We ran PBEsol on TiSnPb2O6 (Pmm2, #25) and found that its atomic volume is 13.1 Å^3/atom. When Ta2ZrC3 (C2/m, #12) is calculated with PET-MAD-S 1.6 (machine-learned potential), the atomic volume is 11.7 Å^3/atom. When PbZrO3 (P4mm) is calculated with PBEsol, the atomic volume is 14.4 Å^3/atom. In experiments on PbZrO3 (Pbam), the volume is 14.25 Å³/atom (300 K, diffraction). We ran SevenNet-l3i5+D3(BJ) (machine-learned potential) on LuYO3 (P3m1, #156) and found that its atomic volume is 13.0 Å^3/atom.